{"compound": "ordered Na0.5Li0.5Ba0.75Sr0.25H3", "space_group": "P-4m2", "method": "DFT-PBE", "unit-cell edge length a [Å]": 5.788, "cell length c [Å]": 8.181}
{"compound": "zinc blende beryllium telluride", "system": "(110) surface, 13.9 Å thick film", "method": "PET-OMAD-S (machine-learned potential)", "surface energy per unit area [J m-2]": 0.5}
{"compound": "RhCo", "space_group": "R-3m", "system": "(11-20) surface, 6.5 Å thick film", "method": "DFT-PBEsol", "⟨dNN⟩ [Å]": 2.459, "height difference between the highest and lowest nuclei in the film [Å]": 5.091, "shortest nearest-neighbor distance [Å]": 2.369}
{"compound": "NbRuCuAl", "space_group": "Pmmm", "method": "BLYP", "DOS within ~0.4 eV of EF [states/eV per atom]": 0.559}
{"compound": "LiCrPBr", "space_group": "P3m1", "method": "DFT-PBEsol", "volume [Å³ per atom]": 17}
{"compound": "wurtzite copper(I) chloride", "space_group": "P6_3mc", "method": "PET-OMAD-S (machine-learned potential)", "formation energy per atom [eV/atom]": -0.4, "measured": "CuCl (F-43m): formation enthalpy = -32.5 kcal/mol (298 K)"}
{"compound": "TiNbC2", "space_group": "R-3m", "system": "(10-10) surface, 5.4 Å thick film", "method": "DFT (LDA)", "calculated Eg [eV]": 0.0}
{"compound": "BaZrAl4Ge4", "space_group": "P2/m", "method": "DFT-r2SCAN", "remark": "doubtful: the k-mesh, or the interpolation on it, may be too coarse", "DOS within ~0.4 eV of EF [states/eV per atom]": 0.357}
{"compound": "InGaAl10N6P6", "space_group": "P1", "method": "PBE+D3", "remark": "doubtful: it includes the strain energy of another functional's geometry", "formation energy per atom [eV/atom]": -0.6}
{"compound": "B11 ZrAg", "space_group": "P4/nmm", "method": "PET-OMAD-S (machine-learned potential)", "volume [Å³ per atom]": 19, "measured": "volume = 19.85 Å³/atom (diffraction)"}
{"compound": "BiSbTe3", "space_group": "R3m", "system": "two-dimensional crystal, number of layers: 3", "method": "r2SCAN+D3(BJ)", "remark": "doubtful", "EA [eV]": 4.3}
{"compound": "Li3InGa", "space_group": "R3m", "system": "(11-20) surface, 6.9 Å thick film", "method": "DFT-PBEsol", "remark": "doubtful: it includes the strain energy of another functional's geometry", "surface energy per unit area [J m-2]": 0.8}
{"compound": "ordered Al0.75Ga0.25As", "space_group": "P-43m", "method": "DFT-PBEsol", "crystallographic density Dx [g/cc]": 4.087, "⟨dNN⟩ [Å]": 2.458, "unit-cell edge length a [Å]": 5.677, "mean bond length at the Ga site for 4-fold coordination [Å]": 2.459, "mean bond length at the Al site for 4-fold coordination [Å]": 2.458}
{"compound": "TiNbO4", "space_group": "P2_1/c", "system": "(001) surface, 10.2 Å thick film", "method": "MACE-MPA-0 (machine-learned potential)", "surface energy per unit area [J m-2]": 0.7}
{"compound": "SrAgAs", "space_group": "P6_3/mmc", "system": "(11-20) surface, 6.7 Å thick film", "method": "DFT-r2SCAN", "VBM depth below vacuum [eV]": 4.1}
{"compound": "ordered FePS1.5Se1.5", "space_group": "Cm", "system": "two-dimensional crystal, 1L", "method": "DFT (LDA)", "DOS within ~0.2 eV of EF [states/eV per atom]": 0.649, "spin polarisation of the electronic states near the Fermi level [%]": -64.33, "highest spin magnetic moment among all atomic sites [μ_B]": 3.195}
{"compound": "LiAgTe", "space_group": "F-43m", "system": "(110) surface, 4.6 Å thick film", "method": "DFT-PBE", "VBM depth below vacuum [eV]": 4.3}
{"compound": "lanthanum lutetium oxide", "space_group": "P2_1/m", "method": "PBE0@PBE", "calculated smallest direct gap [eV]": 6.760, "measured": "LaLuO3 (perovskite, Pnma): optical gap = 5.6 eV"}
{"compound": "MgZrSb2", "space_group": "R-3m", "system": "(11-20) surface, 6.0 Å thick film", "method": "DFT-PBEsol", "surface energy per unit area [J m-2]": 1.0}
{"compound": "BaSrF4", "space_group": "R-3m", "method": "DFT-PBE", "unit-cell edge length a [Å]": 4.304, "cell length c [Å]": 21.02, "crystallographic density Dx [g/cc]": 4.447, "⟨dNN⟩ [Å]": 2.574, "shortest nearest-neighbor distance [Å]": 2.522}
{"compound": "HfSn2SSe5", "space_group": "Cm", "system": "sheet, 1 layer", "method": "DFT (LDA)", "VBM depth below vacuum [eV]": 6.0}
{"compound": "Ge3TiO8", "space_group": "C2/m", "method": "PBE0", "calculated width of the largest electronic gap close to EF [eV]": 4.340, "calculated HOMO-LUMO gap [eV]": 4.340}
{"compound": "ordered GaSe0.5S0.5", "space_group": "P3m1", "system": "two-dimensional crystal, number of layers: 2", "method": "PBE+D3(BJ)", "cleavage energy Ecl [J m-2]": 0.3}
{"compound": "lithium gallium selenide", "space_group": "R3m", "system": "(11-20) surface, 8.1 Å thick film", "method": "DFT-PBE", "VBM depth below vacuum [eV]": 5.8}